Simulation summary

LiH [R3m], -3% biaxial strain in the (0001) plane by DFT (PBEsol) -> static dielectric constant 11.8; vs measured: unstrained LiH (Fm-3m): static permittivity = 12.9 (298 K, 7Li isotope)
cubic SbRh<sub>3</sub> [Pm-3m] by BEEF-vdW -> electronic density of states near the Fermi level (within about 0.2 eV) 0.577 states/eV per atom, Fermi velocity averaged over the Fermi surface 3.241 10⁵ m/s
trigonal Al<sub>6</sub>N<sub>5</sub>P [P31m] by HSE06 hybrid DFT (remark: doubtful: it includes the strain energy of another functional's geometry) -> formation enthalpy -1.25 eV per atom
trigonal Cd<sub>5</sub>SnS<sub>4</sub>Se<sub>2</sub> [P-3m1] by r2SCAN meta-GGA -> softest optical mode frequency at q = 0 (negative if unstable) 37.02 1/cm
monoclinic Zr<sub>3</sub>CN<sub>2</sub> [Cm] by r2SCAN meta-GGA -> resistivity ρ at 300 K 95.3 μΩ·cm
α-silver gallium oxide [R-3m] by HSE06 hybrid DFT -> theoretical minimum direct band gap 3.448 eV; vs measured: AgGaO2 (Pna21): band gap = 2.2 eV (powder)
InGa3Al4Sb8 [R3m] by MVS -> hole effective mass (harmonic mean over directions) 0.289 m0
tetragonal Mo<sub>2</sub>NbIr [P4<sub>2</sub>/mmc] by r2SCAN meta-GGA -> mean atomic volume 15.9 Å^3/atom
tetragonal CsAgC<sub>2</sub> [P4<sub>2</sub>/mmc] by HSE06 hybrid DFT (remark: doubtful: it includes the strain energy of another functional's geometry) -> formation enthalpy 0.33 eV per atom
cubic Hf<sub>3</sub>Sn [Pm-3m] by HSE06 hybrid DFT (remark: doubtful) -> electronic density of states near the Fermi level (within about 0.2 eV) 0.526 states/eV per atom
triclinic CoPt<sub>2</sub>Pd [P-1] by MACE-MPA-0 (machine-learned potential) -> highest phonon frequency at q = 0 for the cell used in the calculation 217.2 1/cm
tetragonal Sc<sub>3</sub>RhNi<sub>2</sub> [P4/mmm] by vdW-DF2 -> elastic stiffness coefficient c<sub>33</sub> 158.3 GPa, elastic stiffness coefficient c<sub>44</sub> 41.25 GPa, isotropic Poisson ratio (VRH) 0.329, longitudinal acoustic velocity (polycrystalline average) 5.281 km/s, polycrystalline transverse sound velocity 2.668 km/s, Debye temperature from elastic constants 345.5 K
Ga3BP4 [Amm2] by DFT (PBEsol) (remark: without LO-TO splitting) -> highest-frequency Γ mode without LO–TO splitting 614 1/cm
tetragonal Ti<sub>2</sub>Pt<sub>2</sub>AlSb [I-42d] by r2SCAN meta-GGA (remark: doubtful) -> conduction-band effective mass 0.62 m0
trigonal ZrSn<sub>2</sub>S<sub>3</sub>Se<sub>3</sub> [P3m1], +1% equibiaxial strain in (0001) by HSE06+D3(BJ) -> theoretical E<sub>gap</sub> 1.19 eV
monoclinic Al<sub>2</sub>BiPTe<sub>4</sub> [P2/m] by DFT (PBEsol) -> mean atomic volume 26.0 Å^3/atom
orthorhombic InGaAlSb<sub>3</sub> [Pmm2] by HSE06 hybrid DFT -> theoretical minimum direct band gap 0.898 eV
cubic GeC<sub>7</sub> [P-43m] by PET-OMat-S (machine-learned potential) -> formation enthalpy 0.69 eV per atom
trigonal ordered In<sub>0.5</sub>Al<sub>1.5</sub>NAs [P3m1], cell parameters taken from GaAl<sub>3</sub>N<sub>2</sub>As<sub>2</sub> by DFT-LDA -> electronic density of states near the Fermi level (within about 0.2 eV) 0.102 states/eV per atom
tetragonal BSi<sub>2</sub>As [I-42d], under 4.5 GPa pressure by DFT (PBEsol) -> softest optical mode frequency at q = 0 (negative if unstable) 140.5 1/cm
PdIrGe2 [Pmc21] by r2SCAN meta-GGA -> electronic density of states near the Fermi level (within about 0.2 eV) 0.167 states/eV per atom
zinc-blende ZnS [F-43m], +6.75% shear strain between [110] and [001] by r²SCAN+D3(BJ)-ATM (remark: without LO-TO splitting) -> highest-frequency Γ mode without LO–TO splitting 284 1/cm; vs measured: unstrained ZnS (F-43m): highest zone-centre phonon = 277 cm⁻¹ (Raman scattering at room temperature)
orthorhombic HfCuIn [Immm] by BLYP -> electronic density of states near the Fermi level (within about 0.2 eV) 0.750 states/eV per atom
Cd3Zn3SeTe5 [P3m1], +3% uniaxial strain along [0001] by r2SCAN meta-GGA -> theoretical minimum direct band gap 0.619 eV
Ge2Sn2S3Se [Pm] by PET-OMat-S (machine-learned potential) (remark: doubtful: it relaxed to a cell whose proportions differ from the given one's by over 8%) -> mean atomic volume 26.3 Å^3/atom
hexagonal Mo<sub>3</sub>Rh [P6<sub>3</sub>/mmc], cell parameters taken from Ru<sub>3</sub>Rh by OFR2 -> electronic density of states near the Fermi level (within about 0.2 eV) 1.181 states/eV per atom
rhombohedral KNaLiP [R3m] by DFT (PBEsol) (remark: without LO-TO splitting) -> highest-frequency Γ mode without LO–TO splitting 339 1/cm
cubic K<sub>2</sub>NaZnF<sub>6</sub> [Fm-3m] by DFT (PBEsol) -> incompressibility 45 GPa
tetragonal Cs<sub>4</sub>RbCuO<sub>2</sub>Te [P4/mmm], +2.25% [110]/[001] shear strain by HSE06 hybrid DFT -> theoretical minimum direct band gap 1.977 eV, energy difference ΔE with respect to the unstrained lattice 0.322 meV atom⁻¹, shear stress component 0.124 GPa
tetragonal ZrNi<sub>6</sub>Al [P4/mmm], under biaxial strain of +3% in the (110) plane, other dimensions fixed by HSE06 hybrid DFT -> theoretical E<sub>gap</sub> 0.00 eV
tetragonal TaRh<sub>2</sub>Ga [I4/mmm], cell parameters taken from HfRh<sub>2</sub>Ga by HISS -> electronic density of states near the Fermi level (within about 0.2 eV) 0.242 states/eV per atom, Fermi velocity averaged over the Fermi surface 3.989 10⁵ m/s
monoclinic Sn<sub>4</sub>AsI<sub>2</sub>Br<sub>3</sub> [C2/m] by r2SCAN meta-GGA -> theoretical E<sub>gap</sub> 0.58 eV